Calculations on orthorhombic GeO4Sn (Pmn2_1) with LDA yield a V/N of 10 Å³ per atom. Calculations on orthorhombic Ge2O6Sn (C222) (fixed SnSi2O6 cell) with HSE06@PBE yield a calculated minimum direct energy gap of 4.719 eV. Calculations on an isolated sheet of Pt3S5Se (+1.5% in-plane biaxial strain) with GFN1-xTB (tight binding) yield a strain energy of 3.980 meV per atom and an avg. in-plane σ_2D (tension > 0) of 1.106 N/m. With LDA+U, we obtain for cubic BaO6SrTi2 (Fm-3m) a calculated electronic band gap of 2.0 eV. Experimentally, BaO6SrTi2 (alloy, Pm-3m) has a band gap of 3.46 eV (film, optical absorption edge). Calculations on trigonal Al3RhRu2 (P-3m1) with GGA-PBE yield a calculated density of 7.912 g/cc, a nearest-neighbor distance averaged over all atoms of 2.594 Å, an a-axis length of 4.243 Å, a c-axis lattice parameter of 5.196 Å and an average distance from the Rh site to its 8 nearest neighbors of 2.601 Å. With GGA-PBE, we obtain for cubic BaFH (F-43m) (remark: doubtful; without LO-TO splitting) a highest Γ-point phonon frequency of 655 1/cm. Calculations on monoclinic Cd4STe3 (Pm) with GGA-PBE (remark: without LO-TO splitting) yield a highest Γ-point phonon frequency of 233 1/cm. With r2SCAN+rVV10, we obtain for tetragonal Co2Cu (I4/mmm) a net magnetic moment μ of 1.2 Bohr magnetons per atom. With GGA-PBE, we obtain for β-cristobalite O2Si (I-42d) ((001) biaxial strain, ε_∥ = +1%, ε_⊥ = 0) a calculated electronic band gap of 5.6 eV. Experimentally, unstrained O2Si (amorphous, fused silica) has a band gap of 9.0 eV (298 K). Calculations on orthorhombic AuITe2 (Pmma) (biaxially strained by -1.2% in the (001) plane) with r²SCAN yield a strain energy of 1.807 meV per atom and a direction-averaged in-plane stress σ_ip (positive for tension) of -0.755 GPa. Calculations on trigonal Al2NP (P3m1) (biaxially strained by +2% in the (0001) plane) with r²SCAN yield an a-axis length of 3.532 Å, a c-axis lattice parameter of 5.699 Å, a calculated density of 2.668 g/cc, a nearest-neighbor distance averaged over all atoms of 2.034 Å, a shortest N nearest-neighbour distance of 1.891 Å and a longest N–X distance (X = first-shell neighbor) of 2.093 Å. With GGA-PBE, we obtain for rhombohedral Al2LaLuO6 (R3) a calculated electronic band gap of 5.1 eV. With PBE0, we obtain for double perovskite LiO6ReSr2 (Fm-3m) (+1% axial strain in the [111] direction) a calculated electronic band gap of 3.8 eV. Calculations on rhombohedral Au2ClO3 (R-3m) with GGA-PBE (remark: doubtful: it includes the strain energy of another functional's geometry) yield a ΔH_f of 0.2 eV per atom. With PW91, we obtain for hexagonal FeInO3 a net magnetic moment μ of 0.9 Bohr magnetons per atom. Calculations on an isolated sheet of Cl4PbSn with HSE06@PBE (remark: doubtful: the step to a band edge, which was taken from another method's bands, may not hold here) yield a calculated electronic band gap of 3.3 eV. Calculations on cubic C3Hf4N (Pm-3m) with PET-MAD-S 1.6 (machine-learned potential) yield a bulk elastic modulus of 222 GPa. Calculations on α-AgF2 (Pbca) (-2% uniaxial strain along [100]) with r2SCAN+D3(BJ) yield an average DOS within approximately ±0.4 eV of the Fermi level of 0.527 states/eV per atom, a strain energy of 0.744 meV per atom and a uniaxial stress (+ tensile, − compressive) of -0.769 GPa. Calculations on orthorhombic CoGe3Nb3Ru2 (Ima2) with GGA-PBE yield a net magnetic moment μ of 0.0 Bohr magnetons per atom. Calculations on trigonal SeTe7W4 (P3m1) with LDA yield a V/N of 24 Å³ per atom. With GGA-PBEsol, we obtain for orthorhombic O6Pb2ScTa (Amm2) (-0.5% axial strain in the [001] direction) a lowest ω_opt(Γ) (< 0 if imaginary) of 43.30 1/cm. Calculations on rhombohedral MgO2Zn (R-3m) with rev-vdW-DF2 yield a V/N of 10 Å³ per atom. With PET-MAD-S 1.6 (machine-learned potential), we obtain for orthorhombic CaPbS6Zr2 (Pmm2) a V/N of 26 Å³ per atom. Calculations on trigonal Al3As5In3P (P3m1) ((0001) biaxial strain, ε_∥ = +3%, ε_⊥ = 0) with LDA yield a calculated electronic band gap of 0.3 eV. With LDA, we obtain for trigonal S5Se3W4 (P3m1) (biaxially strained by -1% in the (0001) plane) an electron effective mass of 0.56 m0. Calculations on Ge3Sn (P-3m1) (+1.6% biaxial strain in the (0001) plane) with GGA-PBEsol yield a strain energy of 5.004 meV per atom and a direction-averaged in-plane stress σ_ip (positive for tension) of 2.011 GPa. With PBE+D3(BJ), we obtain for monoclinic As3I3Sb4 (C2/m) (biaxially strained by -2% in the (001) plane) a V/N of 29 Å³ per atom. Calculations on an isolated sheet of BiCl3 (uniaxially strained in-plane by +1.6%, normal to a shortest lattice vector, remaining dimensions unchanged) with revPBE yield an ionization potential of 7.7 eV. With rev-vdW-DF2, we obtain for trigonal Ag2CuIn (P3m1) (biaxially strained by +1.5% in the (0001) plane) (remark: doubtful: the k-mesh, or the interpolation on it, may be too coarse) an average DOS within approximately ±0.2 eV of the Fermi level of 0.307 states/eV per atom. With GGA-PBE, we obtain for hexagonal Hf3N2S3 (P-62m) (remark: doubtful: it includes the strain energy of another functional's geometry) a ΔH_f of -0.8 eV per atom. With PET-MAD-S 1.6 (machine-learned potential), we obtain for α-GeTe (R3m) (+2.4% axial strain in the [0001] direction) a V/N of 28 Å³ per atom. In experiments on unstrained GeTe (Fm-3m), the volume is 26.81 Å³/atom (diffraction). With GGA-PBEsol, we obtain for hexagonal Li3P (P6/mmm) (remark: without LO-TO splitting) a highest Γ-point phonon frequency of 550 1/cm.